DFT results

We ran PBEsol on InSc5N5 (space group P4/mmm) and found that its density is 4.93 g/cm³, its energy above competing phases is 111 meV/atom and its states at Fermi level is 0.10 per eV per atom.
We ran the study of a defect (r2SCAN, against HSE06's band edges) on H(i) in AlAuBe2Te4 (space group I-42m) and found that its defect's formation energy in mid-gap, under the growth that favours it is 1.42 eV.
When the (02-21) surface plane of TcAgO3 (space group R-3c) is calculated with r²SCAN, the surface energy is 0.88 J/m².
We ran r²SCAN on Ni2TlCs3Te3S (space group P21) and found that its shear modulus is 8 GPa and its Young's modulus is 21 GPa.
When LiGaS2 (space group I-42d) is calculated with r2SCAN, averaged at 300 K, over all directions, the mean hole mass is 0.97 mₑ.
When HfGeTe (space group P4/nmm) is calculated with PBEsol, the formation energy is -0.74 eV per atom.
When K3AgSn3Se8 (space group P4/nbm) is calculated with r2SCAN+rVV10, the magnetic moment is 0.00 μB per atom.
We ran r²SCAN on ZnV2TaC2 (space group P63/mmc) and found that its density is 8.71 g/cm³, its energy above competing phases is 52 meV/atom, its cohesive energy is 6.17 eV/atom and its states at Fermi level is 0.36 per eV per atom.
We ran r²SCAN on Hf3Mg2Li2B10 (space group P3m1) and found that its volume is 11.0 Å³ per atom.
We ran r2SCAN+rVV10 on the (001) surface of Cs2C14As3 (space group P-1) and found that its surface energy is 0.13 J/m².
When the (0001) surface plane of Nb4NaC2N3 (space group R-3m) is calculated with the study of adsorption in HSE06+D4 (starting from r2SCAN's structures), the adsorption energy of H by HSE06+D4 is -0.69 eV, the adsorption energy of Cl by HSE06+D4 is -2.00 eV and the adsorption energy of H less that of Cl by HSE06+D4 is 1.31 eV.
We ran r²SCAN on Ni2AlSi (space group P4/mmm) and found that its bulk modulus is 193 GPa.
When Al4ZnCo5 (space group P4/mmm) is calculated with r²SCAN, the density is 6.80 g/cm³, the energy above competing phases is 32 meV/atom, the cohesive energy is 4.36 eV/atom and the states at Fermi level is 0.26 per eV per atom.
We ran r²SCAN on barium orthoborate (space group R-3c) and found that its binding energy of a hydrogen-like donor is 93.3 meV, its orbital radius of a hydrogen-like donor is 7.6 Å and its static permittivity that screens a point charge is 11.0.
We ran r²SCAN on V6Ca10O25 (space group P1) and found that its volume is 13.8 Å³ per atom.
When MoTa8Sr15O24N8 (space group P1) is calculated with r²SCAN, the volume is 14.8 Å³ per atom.
In experiments on PtSc (Pm-3m), the volume is 17.45 Å³/atom (diffraction). When B2 PtSc (space group Pm-3m) is calculated with revTPSS, the volume is 17.5 Å³ per atom.
We ran r²SCAN on the (001) surface plane of Cd2TeO5 (space group Cmcm) and found that its ionization energy is 6.94 eV.
When the (10-14) surface plane of Al2SmNdO6 (space group R32) is calculated with r²SCAN, the surface energy is 1.55 J/m².
We ran r²SCAN on the (211) surface plane of TiGe2O6 (space group P42/mnm) and found that its surface energy is 1.03 J/m².
When CaLiAs (space group P4/nmm) is calculated with r2SCAN+rVV10, the volume is 20.5 Å³ per atom.
When Cu2Ni3Y (space group P6/mmm) is calculated with r²SCAN, the calculated band gap is 0.00 eV.
We ran r2SCAN+rVV10 on Al7NaGe (space group P4/nmm) and found that its shear modulus is 33 GPa and its Young's modulus is 84 GPa.
We ran BEEF-vdW on Tl2TbCa (space group P4/mmm) (remark: 4f moments left out) and found that its magnetic moment is 0.00 μB per atom.